Computed values

monoclinic O<sub>3</sub>PdSe (P2<sub>1</sub>/m, no. 11), -0.8% biaxial strain in the (001) plane / DFT-LDA / cell volume per atom: 14.0 Å³/atom [experiment: unstrained O3PdSe (P21/m): volume 15.14 Å³/atom (193 K, diffraction)]
orthorhombic Nb<sub>4</sub>STe (Imma, no. 74) / DFT-LDA (remark: doubtful: it includes the strain energy of another functional's geometry) / mixing energy relative to Nb<sub>2</sub>Te and Nb<sub>2</sub>S in the P4/nmm structure: -1.490 meV atom⁻¹
tetragonal AgAu<sub>2</sub>Y<sub>3</sub> (P4/mmm, no. 123) / WC / cell volume per atom: 22.6 Å³/atom
tetragonal AuInSc<sub>2</sub> (P4/mmm, no. 123), at 1 GPa / DFT (PBEsol) / electronic density of states near the Fermi level (within about 0.2 eV): 0.795 states/eV per atom